Computed values

HSE predicts that Na2BiPO6 (space group R-3) has a calculated energy band gap of 1.60 eV.

GGA-PBEsol predicts that beta-NaS (space group P63/mmc) (+3% biaxial strain in the (0001) plane, other dimensions held) has an energy relative to the unstrained structure of 8.891 meV per atom and an average in-plane normal stress (+ tensile, − compressive) of 2.047 GPa.

GGA-PBE predicts that GeZr2O6 (space group P-3m1) (on the lattice of HfZr2O6) has an orientationally averaged effective hole mass (harmonic average) of 0.998 m₀.

GGA-PBE gives BaPbZr2O6 (space group Pmm2) (-2.4% uniaxial strain along [100]) (remark: doubtful) an orientationally averaged effective hole mass (harmonic average) of 1.644 m₀.

GGA-PBEsol predicts that Fe3Co2Ni (space group P4/mmm) (-2.4% biaxial strain in the (001) plane) (remark: doubtful) has an average in-plane normal stress (+ tensile, − compressive) of -1.116 GPa.

GGA-PBEsol predicts that Sc6InN7 (space group R-3m) (-1.5% biaxial strain in the (0001) plane) (remark: doubtful: the gap is so narrow that the bands may be crossed or inverted) has a calculated energy band gap of 0.06 eV.

GGA-PBEsol predicts that Pb3ZrTi2O9 (space group Pmm2) has a distance from Zr to its farthest first-shell neighbor of 2.307 angstrom.

GGA-PBE predicts that BaPbTi2O6 (space group P4/mmm) (+2% biaxial strain in the (110) plane) has a volume per atom of 13.1 Å3/atom.

r²SCAN predicts that ThGa2 (space group I41/amd) (+1.6% biaxial strain in the (001) plane) has a lattice constant a of 4.336 angstrom, a lattice parameter c of 14.49 angstrom, a density ρ of 9.057 g cm⁻³, a mean nearest-neighbour distance of 2.701 angstrom, a distance from thorium to the closest atom in its first coordination shell of 3.239 angstrom and a distance from Th to its farthest first-shell neighbor of 3.298 angstrom. Experimentally, unstrained ThGa2 (ThSi2 type, I41/amd) has a = 4.243, c = 14.69 Å.

PET-MAD-S 1.6 (machine-learned potential) predicts that TiPtSi (space group Pnma) (remark: without LO-TO splitting) has an ω_max(Γ) of 429 cm^-1.

GGA-PBEsol gives a sheet of Bi4SeTe5 (+1.2% uniaxial strain in its plane, at right angles to a shortest lattice vector) an ionization potential of 5.39 eV.

PET-MAD-S 1.6 (machine-learned potential) predicts that rock-salt AlN has a longitudinal sound velocity v_l (polycrystalline) of 10.99 km s⁻¹, an aggregate shear-wave velocity V_S of 6.992 km s⁻¹ and a Debye temperature from elastic constants of 1133 K. Experimentally, AlN (P63mc) has a longitudinal speed of sound of 10.79 km/s (ceramic, average over several tests, plate impact tests) and a transverse speed of sound of 6.4 km/s (from the single-crystal elastic constants). Experimentally, AlN (wurtzite, P63mc) has a Debye temperature of 1150 K.

r2SCAN+rVV10 predicts that Al2SeTe2 (space group R-3m) has a density of states within about 0.2 eV of the Fermi energy of 0.218 states/eV per atom.

vdW-DF predicts that ordered HgS0.5Se0.5 (space group P3m1) (-1% uniaxial strain along [0001]) has a lowest zone-center optical phonon frequency (negative if imaginary) of 21.69 cm^-1.

r²SCAN gives Cd3SeTe2 (space group Imm2) (+0.75% biaxial strain in the (010) plane) a distance from Se to its farthest first-shell neighbor of 2.707 angstrom and a lattice strain Δd/d_0 of the (010) planes of -0.696 %.

GGA-PBEsol predicts that NiPtAl3 (space group P3m1) has a formation energy of -0.80 eV/atom.

PET-OMat-S (machine-learned potential) gives Ru9Rh (space group P-6m2) (+2.4% biaxial strain in the (0001) plane) an energy relative to the unstrained structure of 26.92 meV per atom and an average in-plane normal stress (+ tensile, − compressive) of 12.04 GPa.

GGA-PBE gives HfNb3C2N2 (space group P-6m2) a density ρ of 9.399 g cm⁻³, a mean nearest-neighbour distance of 2.227 angstrom, a lattice constant a of 3.090 angstrom, a lattice parameter c of 10.88 angstrom and a ⟨d_NN⟩ (Hf site, 6-fold coordination) of 2.244 angstrom.

r2SCAN+SOC gives body-centered cubic Nb (+1.5% biaxial strain in the (001) plane) a volume per atom of 18.2 Å3/atom. In the lab, unstrained Nb (Im-3m) shows a volume of 17.98 Å³/atom (diffraction).

GGA-PBE predicts that NaInGeS4 (space group P63) (at 4 GPa) has an average electron effective mass of 0.17 m₀.

GGA-PBEsol predicts that Pt4Ni2Ge2Si (space group Amm2) (-2% biaxial strain in the (001) plane) has a volume per atom of 13.7 Å3/atom.

r²SCAN predicts that Sc3NiC4 (space group Immm) has a density of states within about 0.2 eV of the Fermi energy of 0.227 states/eV per atom.

GGA-PBE gives EuAl2Si2 (space group P-3m1) a largest local magnetic moment (spin contribution) of 6.498 μB.

MACE-MPA-0 (machine-learned potential) predicts that ordered Na0.5Li0.5Si (space group Imm2) (remark: doubtful: it relaxed to a cell whose proportions differ from the given one's by over 8%) has a formation energy of 0.29 eV/atom.